{"formula": "Na3TeF", "sg": "Pm-3m", "xc": "r2SCAN meta-GGA", "a [Å]": 4.658, "density ρ [g/cm³]": 3.541, "mean nearest-neighbour distance [Å]": 2.522, "experiment": "a = 4.703 Å (powder, X-ray diffraction)"}
{"formula": "MgPb4Te2S2Se", "sg": "C2/m", "xc": "HSE06 hybrid DFT", "remark": "doubtful: the cell and its end members may not have kept one structure", "mixing energy relative to MgPb4S4Se and MgPb4Te4Se in the C2/m structure [meV/atom]": 36.06}